Simulation summary

Q: What does LDA give for Ge<sub>2</sub>Sb<sub>2</sub>SeTe<sub>4</sub> [Cm]?
A: The V/N is 28.9 A^3/atom.

Task: estimate the PBE result for SbBN2 [R3m].
Answer: V/N 11.0 A^3/atom

Q: What does PBE+D3(BJ) give for MoNbSe<sub>2</sub>S<sub>2</sub> [P-6m2]?
A: The V/N is 19.1 A^3/atom.

Task: estimate the LDA result for Sn<sub>2</sub>CGe [P-4m2].
Answer: V/N 20.6 A^3/atom

Task: estimate the MEAM (force field) result for MnFeCo2 [P4mm] (+0.5% uniaxial strain along [100]).
Answer: V/N 11.5 A^3/atom

Task: estimate the PBE+U result for Mn<sub>2</sub>LiAsO<sub>6</sub> [Cmm2].
Answer: V/N 11.1 A^3/atom

Task: estimate the PET-OMAD-S+D3(BJ) (machine-learned potential) result for ZrSiC2 [P63mc] (-2.4% biaxial strain in the (0001) plane).
Answer: V/N 12.5 A^3/atom

Task: estimate the Stillinger-Weber (force field) result for ordered CdS<sub>0.25</sub>Se<sub>0.5</sub>Te<sub>0.25</sub> [P3m1] (P3m1 configuration, 40% heteroatomic pairs).
Answer: V/N 28.4 A^3/atom

Task: estimate the LDA result for ordered CdS<sub>0.8</sub>Se<sub>0.2</sub> [Immm].
Answer: V/N 20.0 A^3/atom

Task: estimate the MACE-MPA-0 (machine-learned potential) result for Ge<sub>2</sub>Bi<sub>2</sub>SeTe<sub>4</sub> [Cm].
Answer: V/N 33.0 A^3/atom

Task: estimate the r2SCAN result for Al<sub>2</sub>GaBAs<sub>4</sub> [Cm].
Answer: V/N 20.5 A^3/atom

Q: What does SevenNet-0 (machine-learned potential) give for ordered InP<sub>0.5</sub>Sb<sub>0.5</sub> [P3m1]?
A: The V/N is 31.4 A^3/atom.

Q: What does PET-OMat-S (machine-learned potential) give for hexagonal-diamond Ge [P63/mmc] (-2% biaxial strain in the (0001) plane)?
A: The V/N is 23.1 A^3/atom.
Experiment gives unstrained Ge (Fd-3m) a volume of 22.64 Å³/atom (298 K, diffraction).

Task: estimate the PBE result for tetragonal perovskite TiBaO<sub>3</sub> ((001) plane strained biaxially by -0.75%).
Answer: V/N 13.5 A^3/atom
Experimentally, unstrained TiBaO3 (P4mm) has a volume of 12.86 Å³/atom (diffraction).

Q: What does SevenNet-0 (machine-learned potential) give for LuOCl [P4/nmm]?
A: The V/N is 18.9 A^3/atom.

Q: What does PBE give for Ni<sub>2</sub>W<sub>3</sub> [P4/mmm]?
A: The V/N is 14.0 A^3/atom.